tetragonal KN3 (uniaxial strain ε = -2% along [100]) was studied in PET-OMAD-S (machine-learned potential), where its energy relative to the unstrained cell equals 0.787 meV/atom and its uniaxial stress, positive in tension equals -0.782 GPa.

Within GFN1-xTB (tight binding), wurtzite BP ((10-10) plane strained biaxially by +1%) is found to have a volume of 12.2 Å³ per atom. In the lab, unstrained BP (F-43m) shows a volume of 11.77 Å³/atom (diffraction).